Calculated properties

* Pd4Cu3Sn (I4/mmm): PET-MAD-S 1.6 (machine-learned potential) formation energy -0.3 eV per atom
* KTaO3 (Pm-3m), +2% biaxial strain in the (110) plane, other dimensions held: HSE06 (remark: doubtful) hole mass (harmonic mean over directions) 1.442 m_e
* RuN$_3$O$_3$Br (P6$_3$mc), on the lattice of FeN3O3Br: HISS calculated smallest direct gap 2.509 eV
* Mg$_2$Hf$_2$SbAs (Cmcm), +0.5% biaxial strain in the (001) plane: r²SCAN density of states within about 0.4 eV of the Fermi level 0.403 states/eV per atom, energy relative to the unstrained cell 0.685 meV/atom, mean in-plane stress, positive in tension 0.995 GPa
* WMn2AlB4 (Pmmm): PBEsol (remark: without LO-TO splitting) highest zone-center phonon frequency 896 cm⁻¹
* Ca$_2$LaInS$_4$ (P2/m), -2.4% biaxial strain in the (001) plane: PET-OMat-S (machine-learned potential) energy relative to the unstrained cell 7.086 meV/atom, mean in-plane stress, positive in tension -1.867 GPa
* Nb$_4$Mn (I4/m): HSE06 bulk modulus 194 GPa
* columbium (Fd$\bar{3}$m): TPSS density of states within about 0.2 eV of the Fermi level 1.012 states/eV per atom, energy relative to the bcc structure 179.2 meV/atom
* Ti$_2$WC$_2$ (P4/mbm): PET-MAD-S 1.6 (machine-learned potential) shear modulus (Hill average) 158.3 GPa, Young's modulus (Hill average) 387.5 GPa, elastic constant C11 525.4 GPa, elastic constant C12 126.7 GPa, elastic constant C13 103.9 GPa, elastic constant C33 407.8 GPa
* C$_5$H$_8$F$_4$N$_2$O (C2/c), -0.75% biaxial strain in the (001) plane: r2SCAN+rVV10 volume 8 Å³ per atom [experiment: unstrained C5H8F4N2O (C2/c): volume 9.04 Å³/atom (93 K, diffraction)]
* GdAu$_2$Mg (Fm$\bar{3}$m): PBEsol bulk modulus 91 GPa
* CoSnCl$_6$ (R$\bar{3}$): vdW-DF-cx (remark: doubtful: it includes the strain energy of another functional's geometry) formation energy -0.9 eV per atom
* BaCu$_2$TiS$_4$ (I222), at 1.5 GPa: HSE06 lattice constant a 6.010 Å, lattice constant b 7.280 Å, lattice constant c 8.084 Å, density 4.136 g/cm³, mean distance to the nearest neighbour 2.330 Å, shortest distance from S to its first shell of neighbours 2.194 Å
* zinc tungsten oxide (I4$_1$/a): PET-OMat-S (machine-learned potential) volume 12 Å³ per atom [experiment: ZnWO4 (P2/c): volume 11.03 Å³/atom (diffraction)]
* ZrGaAl$_2$ (I4/mmm): PET-OMAD-S (machine-learned potential) formation energy -0.5 eV per atom
* layered perovskite Sr$_2$MoO$_4$, +2% uniaxial strain along [001]: CHGNet 0.3.0 (machine-learned potential) volume 15 Å³ per atom
* InGaSe2 (P4/mmm): r²SCAN density 6.173 g/cm³, mean distance to the nearest neighbour 2.824 Å, lattice constant a 4.039 Å, lattice constant c 5.648 Å, mean distance from the Ga site to its 6 nearest neighbours 2.845 Å
* HfZr$_2$Pt$_4$As$_4$ (I$\bar{4}$2m): PET-OMAD-S (machine-learned potential) bulk modulus 112 GPa
* BaSrNb$_2$O$_6$ (Fm$\bar{3}$m): TASK calculated band gap 0.0 eV
* SnSSe (P2): HSE06+D3(BJ) calculated smallest direct gap 1.422 eV
* Sr$_3$NiBi$_2$O$_9$ (P$\bar{3}$m1): r²SCAN formation energy -1.9 eV per atom
* Li$_3$BiSe$_4$ (I$\bar{4}$2m): LDA volume 24 Å³ per atom
* In$_5$Ga$_3$Te$_4$Se$_4$ (P3m1), -1% biaxial strain in the (0001) plane: HSE06+D3 calculated band gap 0.9 eV
* PoSe$_2$ (C2/m): HSE06+D3(BJ) bulk modulus 41 GPa
* lutetium(III) oxide (Cmcm): HSE06 onset of strong absorption (10 per μm) 5.361 eV, reflectance at 589 nm 11.65 %, refractive index at 589 nm 2.037, extinction coefficient at 589 nm 0.000, refractive index at 193 nm 2.427, extinction coefficient at 193 nm 0.260 [experiment: Lu2O3 (Ia-3): refractive index 1.9349 (at 589 nm)]
* ScRh$_4$In$_3$ (Pmmm), -1.5% uniaxial strain along [010]: r²SCAN longest distance from Rh to its first shell of neighbours 3.391 Å, mean transverse strain 0.555 %
* hexagonal vanadium disilicide, -1% uniaxial strain along [0001]: r²SCAN volume 12 Å³ per atom [experiment: unstrained VSi2 (P6422): volume 12.82 Å³/atom (diffraction)]
* Sc$_5$SiS$_4$ (I4/m): PBEsol density of states within about 0.2 eV of the Fermi level 0.413 states/eV per atom
* TaIr (Pnma): HSE06 (remark: doubtful: it relaxed to a cell whose proportions differ from the given one's by over 8%; without LO-TO splitting) highest zone-center phonon frequency 211 cm⁻¹
* C$_6$H$_{10}$INPbS$_2$ (P$\bar{1}$): rVV10 hole mass (harmonic mean over directions) 1.631 m_e
* Hg$_2$Cd$_3$Se$_4$Te (Imm2), +2% biaxial strain in the (100) plane: r²SCAN volume 31 Å³ per atom
* SrMgYTaO$_6$ (F$\bar{4}$3m): MS2 mean electron effective mass 0.97 electron masses